KScO2 (space group R-3m), (11-20) surface, 6.4 Å film
functional: HSE06
ionisation energy: 4.94 eV

CdCl2-type cobalt chloride, isolated sheet, 2 layers thick
functional: r2SCAN+rVV10
ionisation energy: 6.87 eV

BAs (space group P-6m2)
functional: rev-vdW-DF2
cell volume per atom: 18.3 Å3/atom
measured: BAs (F-43m): volume 13.63 Å³/atom (diffraction)

TiWO4 (100) (space group I-4m2), 7.8 Å thick
functional: PBEsol
work function: 3.88 eV

W2Mo (space group Cmmm)
functional: PBE
a: 4.493 Å
unit-cell parameter b: 9.530 Å
lattice constant c: 4.484 Å
D_calc: 16.04 g/cc
avg. NN distance rNN: 2.748 Å
shortest interatomic distance: 2.747 Å

Sr4Sn2BiSbP4 (space group I4mm)
functional: PBE+D3(BJ)
formation energy per atom: -0.75 eV atom⁻¹

Hf2ZrTiCl12 (space group P-31m)
functional: HSE06
theoretical band gap: 0.00 eV

Mg3Zn2CdTe6 (space group P31m)
functional: WC
theoretical Eg (direct): 1.237 eV

ordered CrI1.5Br1.5, isolated sheet
functional: r2SCAN
remark: doubtful
electron affinity χ: 5.08 eV

ordered Mg0.5Zn0.5Br2 (space group P2/m), isolated sheet, 1L
functional: PBE+D3
remark: doubtful
conduction-band effective mass: 0.51 m0

AgNO2 (silver nitrite) (space group Imm2), silicon substitutional on nitrogen, 1 out of 8
functional: r2SCAN
remark: doubtful: it includes the strain energy of another functional's geometry
substitution energy: -2.98 eV

AlSb (space group F-43m), (110) surface, 13.2 Å film
functional: HSE06@PBE
theoretical Eg (direct): 1.824 eV
measured: bulk AlSb (zincblende, F-43m): smallest direct gap 2.22 eV (298 K, electroreflectance)

PbZnO2 (space group P4mm), sheet, 3 layers
functional: PBE
theoretical band gap: 0.17 eV

NbP (space group I41md)
functional: PBEsol
cell volume per atom: 15.5 Å3/atom

Pt3TeSe5 (space group Cm), neutral Se vacancy (site 5 of 5), 27-atom cell
functional: optB88-vdW
electronic density of states near the Fermi level (within about 0.4 eV): 0.356 states/eV per atom

HfZrN2I2 (space group R3m), isolated sheet, 1L
functional: LDA
remark: doubtful
ionisation energy: 5.00 eV

graphite (carbon) (space group P63/mmc), neutral interstitial carbon, 48-atom host supercell
functional: LDA
largest single-site spin moment (m_max): 0.002 Bohr magnetons

SnSi2Ge3 (space group P3m1), arsenic substitutional on germanium (next to 4 Si), 1 out of 12
functional: PBE
substitution energy: 0.43 eV

MnBi (manganese bismuth) (space group P63/mmc), (10-10) slab, 11.2 Å thick
functional: MACE-MPA-0 (machine-learned potential)
surface energy per unit area: 0.72 J/m2

2H-tungsten diselenide (space group P63/mmc), arsenic substitutional on selenium, 1 out of 16
functional: MACE-MPA-0+D3(BJ) (machine-learned potential)
substitution energy: 1.07 eV

wurtzite aluminum arsenide (10-10), 14.0 Å thick
functional: rSCAN
remark: doubtful: it includes the strain energy of another functional's geometry
surface energy per unit area: 0.75 J/m2

MgS2 (11-20) (space group R-3m), 9.8 Å thick
functional: vdW-DF-cx
remark: doubtful: it includes the strain energy of another functional's geometry
surface energy per unit area: 0.82 J/m2

TaNbC (space group P3m1), neutral C vacancy, 27-atom cell
functional: PW91
electronic density of states near the Fermi level (within about 0.4 eV): 0.496 states/eV per atom

ordered PdGe0.5Si0.5 (space group Pmc21)
functional: RPBE
electronic density of states near the Fermi level (within about 0.4 eV): 0.308 states/eV per atom